DFT results

Q: What does HSE06+D3 give for tetragonal CClN in I4mm (P = 4 GPa)?
A: The average volume per atom is 18.2 Å^3/atom.
As measured, CClN (Pmmn) at ambient pressure has a volume of 21.63 Å³/atom (diffraction).

Q: What does DFT (PBEsol) give for monoclinic IrCo₂Cu₂Al₅ in C2/m?
A: The average volume per atom is 13.4 Å^3/atom.

Q: What does HSE06 hybrid DFT give for Cs5KSb2 in P-6m2?
A: The calculated E_gap is 0.51 eV.

Q: What does rVV10 give for Hf4Se2TeS5 in Cm?
A: The formation energy from the elements is -1.46 eV atom⁻¹.